Simulation summary

trigonal PtCu3Ag2 (space group P-3m1) by LDA -> formation energy 0.03 eV/atom
orthorhombic Li5NBr2 (space group Immm), under an applied pressure of 8 GPa by r2SCAN (remark: without LO-TO splitting) -> highest zone-center phonon 789 cm-1
tetragonal Nb3W5 (space group I-4m2) by r2SCAN -> theoretical band gap 0.00 eV
BaMgAuGa2 (space group Imm2) by r2SCAN -> volume 23.6 Å³/atom
orthorhombic LaLuS3 (space group Cmcm) by PBEsol -> lowest optical phonon at the zone centre (negative if imaginary) 53.76 cm⁻¹
MgCuAl (space group Imma), at 20 GPa by PET-OMAD-S (machine-learned potential) (remark: without LO-TO splitting) -> highest zone-center phonon 567 cm-1
monoclinic ordered Ba0.5Sr0.25Ca0.25CO3 (space group Pm) by SevenNet-l3i5+D3(BJ) (machine-learned potential) -> formation energy -2.34 eV/atom
tetragonal TiNbC (space group I41md) by SevenNet-l3i5 (machine-learned potential) -> elastic constant C44 69.26 GPa, Poisson's ratio (Hill average) 0.305, longitudinal speed of sound in a polycrystal 5.852 km/s, transverse speed of sound in a polycrystal 3.100 km/s, elastic Debye temperature 429.7 K
Cs3Bi2Br9 (space group P-3m1), -1.5% biaxial strain in the (0001) plane by PBEsol -> volume 37.3 Å³/atom [measured: unstrained Cs3Bi2Br9 (P-3m1): volume = 38.79 Å³/atom (diffraction)]
cubic TiFeNiAl (space group F-43m) by r2SCAN -> density of states within about 0.2 eV of the Fermi level 0.348 states/eV per atom, mean Fermi velocity 3.823 10⁵ m/s, spin polarisation near the Fermi level 92.01 %, largest spin moment on one atom 1.178 μB
orthorhombic ordered Ga2.5Al0.5P2Bi (space group Pmm2) by HSE06 -> theoretical band gap 0.34 eV
Ag3VS3Se (space group R3m) by MACE-MPA-0 (machine-learned potential) -> elastic constant C44 6.60 GPa, Poisson's ratio (Hill average) 0.352, longitudinal speed of sound in a polycrystal 2.324 km/s, transverse speed of sound in a polycrystal 1.109 km/s, elastic Debye temperature 120.5 K